First-principles data

| Formula | Symmetry | Functional | Atomic volume [Å^3/atom] | experiment |
|---|---|---|---|---|
| europium(III) oxyiodide | P4/nmm, No. 129 | DFT (r2SCAN) | 25.8 | volume = 24.41 Å³/atom (diffraction) |
| ReB2-type tungsten diboride | - | DFT (PBE) | 9.6 | WB2 (P6/mmm): volume = 8.03 Å³/atom (diffraction) |
| CuRb₃Cl₅ | C2/c, No. 15 | DFT (r2SCAN) | 30.4 | - |
| vanadyl dibromide | Imm2, No. 44 | r2SCAN+rVV10 | 21.1 | - |
| Be₂CrC₂ | P6₃/mmc, No. 194 | DFT (r2SCAN) | 7.4 | - |
| PdCu₂Cs₂O₄ | P2₁/m, No. 11 | DFT (r2SCAN) | 18.9 | - |
| Be₂NiFeSi | I4mm, No. 107 | DFT (r2SCAN) | 9.3 | - |
| Ca2FeH6 | Fm-3m | DFT (PBE) | 9.6 | - |
| VNa₂O₂ | P3̄m1, No. 164 | DFT (r2SCAN) | 13.8 | - |
| Al₃FeYb₂ | R3̄m, No. 166 | DFT (r2SCAN) | 19.0 | - |
| Bi₂CuLa | P4/nmm, No. 129 | DFT (r2SCAN) | 26.9 | - |
| MgNa₃SbTe | R3m, No. 160 | r2SCAN+rVV10 | 29.4 | - |